Calculated properties

Calculations on tetragonal SrPt3Si in P4mm, No. 99 with DFT (r2SCAN) yield a volume of 18.8 Å³/atom.

With r²SCAN+rVV10, we obtain for Ti2CSb2 in P-3m1 a volume of 18.5 Å³/atom.

Calculations on hexagonal K2NaZn3P3 in P-62m, No. 189 with rev-vdW-DF2 yield a volume of 23.2 Å³/atom.

Calculations on rhombohedral Tl2PbS2 in R-3m, No. 166 with optB86b-vdW yield a volume of 28.7 Å³/atom.

Calculations on rhombohedral LaAlH6 in R-3, No. 148 with DFT (r2SCAN) yield a volume of 9.6 Å³/atom.

With DFT (r2SCAN), we obtain for La2W3O12 in C2/c a volume of 15.2 Å³/atom.

Calculations on tetragonal CaB2O4 in I-4, No. 82 with DFT (r2SCAN) yield a volume of 9.4 Å³/atom. As measured, CaB2O4 (Pccn) has a volume of 10.35 Å³/atom (diffraction).

With hybrid DFT (HSE06), we obtain for tetragonal Li2Hg2S3 in I-4m2, No. 119 a volume of 21.4 Å³/atom.

With DFT (r2SCAN), we obtain for Heusler LuPd2Pb in Fm-3m, No. 225 a volume of 19.4 Å³/atom.

Calculations on monoclinic As2S3 in C2, No. 5 with r²SCAN+rVV10 yield a volume of 24.1 Å³/atom. Experiment gives As2S3 (P21/c) a volume of 23.38 Å³/atom (diffraction).

Calculations on tetragonal NaLaO2 in I4_1/amd, No. 141 with hybrid DFT (HSE06) yield a volume of 16.4 Å³/atom.

With r²SCAN+D4, we obtain for ScZr2O5Br in P21/m a volume of 14.2 Å³/atom.

With r²SCAN+rVV10, we obtain for rhombohedral ScInSe2 in R-3m, No. 166 a volume of 25.0 Å³/atom.

Calculations on AlSBr in Pca21 with r²SCAN+rVV10 yield a volume of 26.3 Å³/atom.

Calculations on orthorhombic YPd3Si2 in Imma, No. 74 with DFT (r2SCAN) yield a volume of 16.6 Å³/atom.

With DFT (r2SCAN), we obtain for cubic TaTcFeRu in F-43m, No. 216 a volume of 14.6 Å³/atom.

Calculations on tetragonal Y4SiS3 in I4/mmm, No. 139 with DFT (r2SCAN) yield a volume of 22.2 Å³/atom.

With DFT (r2SCAN), we obtain for CsLiAu2Cd in I-4m2 a volume of 26.7 Å³/atom.

Calculations on orthorhombic Li3ClF6 in Cmmm, No. 65 with hybrid DFT (HSE06) yield a volume of 12.2 Å³/atom.

Calculations on trigonal Hf2SbN2 in P-3m1, No. 164 with DFT (r2SCAN) yield a volume of 16.4 Å³/atom.

Calculations on rhombohedral HfZr3OCl4 in R3m, No. 160 with r²SCAN+rVV10 yield a volume of 21.0 Å³/atom.

Calculations on TiWS5 in Pmn21 with r²SCAN+rVV10 yield a volume of 18.9 Å³/atom.

With DFT (r2SCAN), we obtain for rhombohedral LaTiNbO6 in R3, No. 146 a volume of 13.2 Å³/atom.

Calculations on triclinic InGaS2 in P-1, No. 2 with r²SCAN+rVV10 yield a volume of 22.3 Å³/atom.

Calculations on orthorhombic BaNH in Pnma, No. 62 with r²SCAN+rVV10 yield a volume of 17.0 Å³/atom.

With r²SCAN+rVV10, we obtain for rhombohedral CdGaI3 in R-3, No. 148 a volume of 36.5 Å³/atom.

Calculations on trigonal La2H2Se in P-3m1, No. 164 with DFT (r2SCAN) yield a volume of 20.5 Å³/atom.

Calculations on GeO2 in I-42d with DFT (r2SCAN) yield a volume of 16.0 Å³/atom. Measurements on GeO2 (P42/mnm) find a volume of 9.21 Å³/atom (diffraction).

Calculations on orthorhombic KCuZrSe3 in Cmmm, No. 65 with hybrid DFT (HSE06) yield a volume of 25.0 Å³/atom.

With vdW-DF-cx, we obtain for trigonal TeI in P-3m1, No. 164 a volume of 37.9 Å³/atom. When TeI (P-1) is measured, the volume is 38.41 Å³/atom (diffraction).

With DFT (r2SCAN), we obtain for Ni3ZnInGe in P-6m2 (no spin) a volume of 14.7 Å³/atom.

Calculations on orthorhombic Ac2Ge2O7 in Cmc2_1, No. 36 with DFT (r2SCAN) yield a volume of 13.2 Å³/atom.